First-principles data

Formula & Space group & System & Theory & Remark & Result & observed \\
\hline
alpha-magnesium pyrovanadate & - & -2% uniaxial strain parallel to [010] & LDA & - & volume 11.4 Å³/atom & unstrained Mg2V2O7 (P21/c): volume 11.74 Å³/atom (diffraction) \\
LaLu$_{2}$TaO$_{7}$ & #63 & - & r²SCAN & - & lattice constant a 7.480 Å; lattice constant b 10.47 Å; lattice constant c 7.533 Å; density 8.804 g/cm³; mean distance to the nearest neighbour 2.086 Å & - \\
Na$_{2}$O$_{8}$IBr & #119 & - & r²SCAN & - & volume 15.5 Å³/atom & - \\
Ir$_{7}$Ga$_{3}$ & #12 & - & PBEsol & - & lowest optical phonon at the zone centre (negative if imaginary) -86.31 cm⁻¹ & - \\
YZn4In & Cmmm & - & PET-OMat-S (machine-learned potential) & - & shear modulus (Hill average) 33.73 GPa; Young's modulus (Hill average) 87.24 GPa; Poisson's ratio (Hill average) 0.293; longitudinal speed of sound in a polycrystal 4.104 km/s; transverse speed of sound in a polycrystal 2.220 km/s; elastic Debye temperature 277.4 K & - \\
AuPd$_{2}$In$_{2}$ & #107 & - & HSE06 & - & volume 18.6 Å³/atom & - \\
Pd$_{5}$Ni$_{4}$ & #71 & -1% uniaxial strain parallel to [100] & r²SCAN & - & longest distance from Pd to its first shell of neighbours 2.778 Å; mean transverse strain 0.350 % & - \\
Ti$_{2}$Co & #139 & - & HSE03 & - & computed band gap 0.00 eV & Ti2Co (Fd-3m): band gap 0 eV (a metal, no gap) \\
stannite Cu$_{2}$HgSiTe$_{4}$ & #121 & pressurized to 3 GPa & HSE06 & - & computed smallest direct gap 1.003 eV & - \\
Cd2 S1 Se1 Sn1 Te1 & No. 63 & - & PET-OMat-S (machine-learned potential) & without LO-TO splitting & highest zone-center phonon frequency 171 cm-1 & - \\
Cd$_{5}$OTe$_{4}$ & #119 & - & mTASK & - & mean electron effective mass 0.12 m_e & - \\
vacancy-ordered double perovskite potassium hexachlorostannate(IV) & #225 & +2% (001) biaxial strain, out-of-plane dimension fixed & r²SCAN & - & mean distance to the nearest neighbour 2.696 Å; shortest distance from Sn to its first shell of neighbours 2.441 Å; longest distance from Sn to its first shell of neighbours 2.450 Å & - \\
tetragonal SiS2 & I-42d & +3.6% shear strain between [110] and [001] & HSE06+BSE & - & binding energy of the lowest direct exciton 0.334 eV; energy of the lowest bright exciton 4.066 eV; refractive index at 589 nm with excitons 2.488 & - \\
BiSc$_{3}$O$_{6}$ & #148 & lattice fixed to that of YSc$_{3}$O$_{6}$ & r2SCAN0 & - & onset of strong absorption (10 per μm) 5.837 eV; reflectance at 589 nm 12.22 %; refractive index at 589 nm 2.075; extinction coefficient at 589 nm 0.000; refractive index at 193 nm 2.811; extinction coefficient at 193 nm 0.524 & - \\
RuF2Br2 & Cmmm & - & rVV10 & not the ground state & shear modulus (Hill average) 14.06 GPa; Young's modulus (Hill average) 35.40 GPa; largest spin moment on one atom 1.208 μB; Poisson's ratio (Hill average) 0.259 & - \\
Cs$_{2}$NaTiCl$_{6}$ & #225 & pressurized to 3 GPa & SOGGA11 & - & net magnetic moment 0.10 μB/atom & - \\
Na$_{2}$Zn$_{2}$GeSn & #187 & - & SevenNet-l3i5 (machine-learned potential) & - & formation energy -0.10 eV/atom & - \\
SnI$_{2}$O$_{3}$S$_{2}$ & #152 & - & r2SCAN+D3(BJ) & - & mean electron effective mass 2.23 m_e & - \\
SnHgCu2Te4 & No. 39 & - & LDA & doubtful: it includes the strain energy of another functional's geometry & formation energy -0.09 eV/atom & - \\
TiCoCuZn & #216 & - & HSE06 & - & bulk modulus 134 GPa & - \\
Li$_{2}$BeSiTe$_{4}$ & #1 & +4.5% equibiaxial strain in (001) & PBEsol & - & longest distance from Be to its first shell of neighbours 2.451 Å; strain normal to the (001) plane -3.437 % & - \\
GeBi$_{2}$S$_{2}$Te$_{2}$ & #44 & pressurized to 4 GPa & r2SCAN+rVV10+SOC & - & volume 27.3 Å³/atom & - \\
CdPtSn & #216 & - & PBEsol & - & formation energy -0.41 eV/atom & - \\
MoTe2 & P-6m2 & - & PBEsol+DMFT & - & computed band gap 0.85 eV & MoTe2 (P63/mmc): band gap 1.0 eV (single crystal, resistivity versus temperature) \\
HgPbF6 & R-3 & - & HSE06 & - & computed band gap 3.05 eV & - \\
CaGeTe$_{2}$ & #123 & - & TASK & - & hole mass (harmonic mean over directions) 0.072 m_e & - \\
MnMoF$_{6}$ & #194 & - & PBEsol & - & net magnetic moment 0.84 μB/atom & - \\
YInMn$_{2}$O$_{7}$ & #74 & - & r2SCAN+rVV10 & - & hole mass (harmonic mean over directions) 2.261 m_e; largest spin moment on one atom 2.692 μB & - \\
C26H12Se8 & P-1 & - & PET-MAD-S 1.6+D3(BJ) (machine-learned potential) & - & lowest optical phonon at the zone centre (negative if imaginary) 19.04 cm⁻¹ & - \\
VZnCd$_{2}$Ga$_{3}$ & #12 & - & r²SCAN & - & volume 17.7 Å³/atom & - \\
CrAu$_{4}$ & #87 & up-up-down magnetic order & HSE06 & - & density of states within about 0.4 eV of the Fermi level 0.271 states/eV per atom; spin polarisation near the Fermi level 1.68 %; largest spin moment on one atom 3.910 μB; energy relative to the parallel start -35.64 meV per Cr atom & CrAu4 (Au4X structure, I4/m): ordered moment 3.2 μB (for Cr, literature magnetic measurement) \\
Pt2CoNi9 & P4/mmm & - & MACE-MPA-0 (machine-learned potential) & - & volume 11.8 Å³/atom & - \\